{"compound": "Ba2CoZnS4", "space_group": "P4/mmm, #123", "method": "PET-OMat-S (machine-learned potential)", "elastic stiffness coefficient c44 [GPa]": 3.65}
{"compound": "Y2Sc2InN5", "space_group": "R3m, #160", "method": "SevenNet-l3i5 (machine-learned potential)", "elastic stiffness coefficient c44 [GPa]": 90.55, "Poisson's ratio (Hill)": 0.270, "aggregate compressional wave velocity VP [km/s]": 7.395, "polycrystalline transverse sound velocity [km/s]": 4.154, "ΘD (elastic) [K]": 582.8}
{"compound": "Ru2CoNiSi8", "space_group": "P4mm, #99", "method": "PET-OMat-S (machine-learned potential)", "elastic stiffness coefficient c44 [GPa]": 68.31}
{"compound": "RuNiSi2", "space_group": "P4/mmm, #123", "method": "SevenNet-l3i5 (machine-learned potential)", "elastic stiffness coefficient c44 [GPa]": 60.71, "Poisson's ratio (Hill)": 0.404, "aggregate compressional wave velocity VP [km/s]": 6.546, "polycrystalline transverse sound velocity [km/s]": 2.631, "ΘD (elastic) [K]": 386.8}
{"compound": "Ag3Hg", "space_group": "Pm-3m", "method": "PBE", "elastic stiffness coefficient c44 [GPa]": 33.40, "Poisson's ratio (Hill)": 0.376, "aggregate compressional wave velocity VP [km/s]": 3.131, "polycrystalline transverse sound velocity [km/s]": 1.395, "ΘD (elastic) [K]": 176.0}
{"compound": "cubic RbPbI3", "method": "LDA", "elastic stiffness coefficient c44 [GPa]": 2.88, "Poisson's ratio (Hill)": 0.331, "aggregate compressional wave velocity VP [km/s]": 2.491, "polycrystalline transverse sound velocity [km/s]": 1.253, "ΘD (elastic) [K]": 116.8}
{"compound": "K2BrI", "space_group": "P4/mmm", "method": "PET-MAD-S 1.6 (machine-learned potential)", "elastic stiffness coefficient c44 [GPa]": 11.06}
{"compound": "Nb5C6", "space_group": "P63/mcm, #193", "method": "PET-OMat-S (machine-learned potential)", "elastic stiffness coefficient c44 [GPa]": 116.6, "Poisson's ratio (Hill)": 0.276, "aggregate compressional wave velocity VP [km/s]": 7.762, "polycrystalline transverse sound velocity [km/s]": 4.319, "ΘD (elastic) [K]": 622.2}
{"compound": "Zn6SnO8", "space_group": "Fm-3m, #225", "method": "LDA", "elastic stiffness coefficient c44 [GPa]": 82.24, "Poisson's ratio (Hill)": 0.329, "aggregate compressional wave velocity VP [km/s]": 6.081, "polycrystalline transverse sound velocity [km/s]": 3.071, "ΘD (elastic) [K]": 472.1}
{"compound": "ZrCu2Au", "space_group": "Fm-3m, #225", "method": "PBEsol", "elastic stiffness coefficient c44 [GPa]": 96.92, "Poisson's ratio (Hill)": 0.362}
{"compound": "In5YN6", "space_group": "P31m, #157", "method": "PET-MAD-S 1.6 (machine-learned potential)", "elastic stiffness coefficient c44 [GPa]": 47.50, "Poisson's ratio (Hill)": 0.336, "aggregate compressional wave velocity VP [km/s]": 5.482, "polycrystalline transverse sound velocity [km/s]": 2.724, "ΘD (elastic) [K]": 361.1}
{"compound": "alpha-GeTe", "space_group": "R3m", "method": "PET-OMat-S (machine-learned potential)", "elastic stiffness coefficient c44 [GPa]": 23.72, "Poisson's ratio (Hill)": 0.228, "aggregate compressional wave velocity VP [km/s]": 3.067, "polycrystalline transverse sound velocity [km/s]": 1.820, "ΘD (elastic) [K]": 196.8, "lab value": "Poisson's ratio 0.27 (resonant ultrasound spectroscopy at room temperature), longitudinal speed of sound 3.3 km/s (polycrystal, resonant ultrasound spectroscopy), transverse speed of sound 1.74 km/s (polycrystal, 300 K, resonant ultrasound), Debye temperature 166 K (calorimetric, from liquid-helium-range heat capacity)"}
{"compound": "TiTa2Nb2N5", "space_group": "R3m, #160", "method": "PET-OMat-S (machine-learned potential)", "elastic stiffness coefficient c44 [GPa]": 153.6}
{"compound": "NaCuHfN2", "space_group": "P-4m2, #115", "method": "PET-MAD-S 1.6 (machine-learned potential)", "elastic stiffness coefficient c44 [GPa]": 7.01, "Poisson's ratio (Hill)": 0.329, "aggregate compressional wave velocity VP [km/s]": 4.185, "polycrystalline transverse sound velocity [km/s]": 2.112, "ΘD (elastic) [K]": 282.6}
{"compound": "LaN", "space_group": "Fm-3m, #225", "system": "on the lattice of HoN", "method": "PBEsol", "elastic stiffness coefficient c44 [GPa]": 34.18, "Poisson's ratio (Hill)": 0.389, "aggregate compressional wave velocity VP [km/s]": 6.468, "polycrystalline transverse sound velocity [km/s]": 2.757, "ΘD (elastic) [K]": 385.4, "lab value": "unstrained LaN (B1, Fm-3m): Debye temperature 300 K (calorimetric, computed per mole of metal atoms, not per mole of all atoms, low-temperature specific heat)"}
{"compound": "Cd2AsCl", "space_group": "R3m, #160", "method": "LDA", "remark": "doubtful: the cell is unstable against strain in DFT", "elastic stiffness coefficient c44 [GPa]": 5.13, "Poisson's ratio (Hill)": 0.386}